At the HSE level, In4SbAsP2 [Pc] shows a calculated band-gap energy of 0.86 eV. At the r²SCAN level, CuMgZnAlS4 [No. 82] shows a calculated band-gap energy of 2.45 eV. At the HSEsol level, CuMg30BSe32 [No. 5] shows a calculated band-gap energy of 2.54 eV. According to G0W0 with spin-orbit coupling, Ca7Cd4Sb4Te5 [R-3m] has a calculated band-gap energy of 1.14 eV. At the HSE level, Rb3In4I7 [No. 146] shows a calculated band-gap energy of 3.10 eV. According to r2SCAN+rVV10, Ti2GeSe [No. 51] has a calculated band-gap energy of 0.00 eV. At the HSE level, Li12Ca6PbSi5S24 [No. 16] shows a calculated band-gap energy of 2.69 eV. According to r²SCAN, La4CuAu2As8 [No. 5] has a calculated band-gap energy of 0.00 eV. Experiment gives GaAl2N3 (alloy, P63mc) a band gap of 4.87 eV (film, optical transmittance and reflectance). At the r²SCAN level, GaAl2N3 [No. 36] shows a calculated band-gap energy of 4.00 eV. At the HSEsol level, Cu7ScAl6O14 [No. 148] shows a calculated band-gap energy of 3.62 eV. According to HSE, Mg2Ga4O2S5Cl2 [No. 164] has a calculated band-gap energy of 1.69 eV. At the HSE level, Cu2CdSiSe2S2 [No. 5] shows a calculated band-gap energy of 1.90 eV. According to HSE, Rb15In7Ir8O30 [No. 12] has a calculated band-gap energy of 2.77 eV. According to r²SCAN, Cs2Au3Si4O8 [No. 191] has a calculated band-gap energy of 0.00 eV. According to HSEsol, KBaNbS4 [No. 62] has a calculated band-gap energy of 2.96 eV. At the HSE level, Li3Ga3SiTe4Se4 [No. 3] shows a calculated band-gap energy of 2.74 eV. At the r2SCAN+rVV10 level, GaSb3S6 [No. 11] shows a calculated band-gap energy of 1.28 eV. At the HSE level, KMn15S15Cl [No. 160] shows a calculated band-gap energy of 2.71 eV. According to HSE, Mg3Si2Te6 [P-31c] has a calculated band-gap energy of 1.98 eV. According to DD-r2SCANH with spin-orbit coupling, beta-hafnium nitride bromide has a calculated band-gap energy of 3.29 eV. At the HSE level, Sr2CaO3 [No. 12] shows a calculated band-gap energy of 4.89 eV. At the HSE level, Hg2Br3F [No. 12] shows a calculated band-gap energy of 3.25 eV. At the r²SCAN level, Mn2FeGa3 [P4/mmm] shows a calculated band-gap energy of 0.00 eV. According to r²SCAN, YIr3Sn2 [No. 59] has a calculated band-gap energy of 0.00 eV.